Simulation summary

RhMn$_3$ (Immm, No. 71)
functional: r²SCAN
largest atom-resolved magnetic moment: 3.77 Bohr magnetons
magnetisation μ$_{0M}$: 0.00 T
magnitude of the spin polarisation of the Fermi-level density of states: 0.0 %
FM stabilisation energy against the most favourable competing order: -236 meV per magnetic atom
measured: RhMn3 (cubic, Pm-3m): ordered moment = 3.5 μB (for Mn, 4.2 K)

CaC$_2$ (Cmcm, No. 63)
functional: r²SCAN
net magnetic moment μ: 0.00 μB per atom

RuAgLa$_2$O$_6$ (P2$_1$/c, No. 14)
functional: r²SCAN
largest atom-resolved magnetic moment: 1.54 Bohr magnetons
magnetisation μ$_{0M}$: 0.00 T
FM stabilisation energy against the most favourable competing order: -7 meV per magnetic atom

MoNbSr$_2$O$_6$ (I4/m, No. 87)
functional: HSE06+D3
cell volume per atom: 12.6 A^3/atom

La$_3$Ca$_2$K$_3$S$_8$ (R$\bar{3}$m, No. 166)
functional: r²SCAN
ΔE$_f$: -2.22 eV per atom

BiCsOF$_2$ (Pnma, No. 62)
functional: an optimally tuned hybrid (PBE-based, with a spin-orbit correction)
calculated band gap indirectness (E$_{dir}$ − E$_g$) from the optimally tuned hybrid: 0.00 eV

Be2(BO3)F (R32)
functional: PBE
cell volume per atom: 10.4 A^3/atom
measured: Be2(BO3)F (C2/c): volume = 10.13 Å³/atom (diffraction)

Sr(HSO$_4$)$_2$·H$_2$O (C2, No. 5)
functional: an optimally tuned hybrid with spin-orbit coupling
calculated band gap: 10.10 eV

S$_3$O$_5$F$_6$ (P1, No. 1)
functional: r²SCAN+D4
ρ$_{calc}$: 2.36 g/cc
ΔE vs. competing phases: 70 meV/atom

W$_2$MgCeB$_8$ (Amm2, No. 38)
functional: r²SCAN
ΔE$_f$: -0.37 eV per atom

RhSbO$_4$ (P$\bar{4}$2$_1$m, No. 113)
functional: r²SCAN
ρ$_{calc}$: 7.15 g/cc
ΔE vs. competing phases: 6 meV/atom
cohesive energy (E$_{coh}$): 4.52 eV per atom

GaAl3N4 (P3m1)
functional: r²SCAN
ΔE$_f$: -1.38 eV per atom

RhSeI (P3m1, No. 156)
functional: r²SCAN+D4
ΔE$_f$: -0.37 eV per atom

hexagonal lithium lead lutetium fluoride LiPbLuF6 (P-6, #174)
functional: HSE06
net magnetic moment μ: 0.00 μB per atom

RuBe3 (P63/mmc)
functional: r²SCAN
ΔE$_f$: -0.33 eV per atom

TbRbS$_2$ (R$\bar{3}$m, No. 166)
functional: HSE06
remark: 4f levels left out
calculated band gap: 3.10 eV

BaICl (P4/nmm)
functional: r²SCAN+rVV10
ρ$_{calc}$: 4.73 g/cc
ΔE vs. competing phases: 9 meV/atom
cohesive energy (E$_{coh}$): 4.27 eV per atom
measured: BaICl (Pnma): density = 4.6 g/cm³ (Eu-doped)

ScNi (Pm-3m), (111) surface, no spin
functional: r²SCAN
γ$_{surf}$: 1.66 J m-2

ScAuF$_8$ (C2/m, No. 12)
functional: r²SCAN+rVV10
calculated band gap: 2.04 eV

HgS$_2$O$_7$ (P2$_1$/c, No. 14)
functional: r²SCAN
ΔE$_f$: -1.15 eV per atom

W2HI2Br3 (Ama2)
functional: r²SCAN+U+rVV10
largest atom-resolved magnetic moment: 1.17 Bohr magnetons
magnetisation μ$_{0M}$: 0.27 T

tetragonal rubidium titanium fluoride RbTiF5 (I4/mmm, #139)
functional: HSE06
calculated band gap: 6.14 eV

AgCN (R3m, No. 160)
functional: r²SCAN
ρ$_{calc}$: 4.07 g/cc
ΔE vs. competing phases: 475 meV/atom
cohesive energy (E$_{coh}$): 4.62 eV per atom
measured: density = 3950 kg/m³ (298 K)

CaBe2P2 (P-3m1)
functional: HSE06
calculated band gap: 1.38 eV